ordered PbGe0.5Si0.5S4 (space group C2/m) | HSE12s | calculated direct band gap: 0.472 eV
InLiPtZr (space group F-43m) | DD-PBE0 | calculated direct band gap: 1.838 eV
Pb3SSe2SnTe (space group Pmm2) | DFT-HSE06 | calculated direct band gap: 0.712 eV
ClO6PtRb (space group P312) | DFT (LDA) | calculated direct band gap: 1.759 eV
MgHg4STe4 (space group I-4m2), at 6 GPa | DFT (LDA) (remark: doubtful: the gap is so narrow that the bands may be crossed or inverted) | calculated direct band gap: 0.124 eV
N2OScTa (space group Ima2) | DFT-HSE06 | calculated direct band gap: 2.220 eV
thortveitite-type indium germanate (space group C2/m), [100], [010] shear strain component = +2.4% | DFT-HSE06 | calculated direct band gap: 3.884 eV | energy difference ΔE with respect to the unstrained lattice: 1.195 meV/atom | τ: 1.231 GPa [experimental value: unstrained In2Ge2O7 (C2/m): band gap 4.43 eV]
Zn7S2Se2Te3 (space group R3m) | HISS+SOC | calculated direct band gap: 1.363 eV
Cs2SeF2Cl4 (space group I4/mmm), +2.25% uniaxial strain along [110] | DFT-r2SCAN | calculated direct band gap: 3.063 eV
Ba2O6ScTa (space group Amm2), with the lattice vectors of ScPb2TaO6 | sX-LDA | calculated direct band gap: 2.689 eV [experimental value: unstrained Ba2O6ScTa (Fm-3m): band gap 4.66 eV (powder, diffuse reflectance)]
tetragonal SiS2 (space group I-42d) | DD-r2SCANH | calculated direct band gap: 4.864 eV
Al2Se2Te (space group I41md), at 8 GPa | mBJ | calculated direct band gap: 2.696 eV
Be4Te3O (space group P-43m) | DFT-HSE06 | calculated direct band gap: 0.584 eV
ε-indium sulfide, biaxial ε_∥ = -0.5%, (10-10) plane | DFT-HSE06 | calculated direct band gap: 1.717 eV | energy difference ΔE with respect to the unstrained lattice: 0.410 meV/atom | mean biaxial stress (tension positive): -0.592 GPa [experimental value: unstrained In2S3 (β, I41/amd): smallest direct gap 2.03 eV (300 K, optical)]
As4BrKO6 (space group P6/mmm) | DFT-HSE06 | calculated direct band gap: 4.537 eV
elpasolite AlCs2F6K (space group Fm-3m) | DFT-HSE06 | calculated direct band gap: 9.145 eV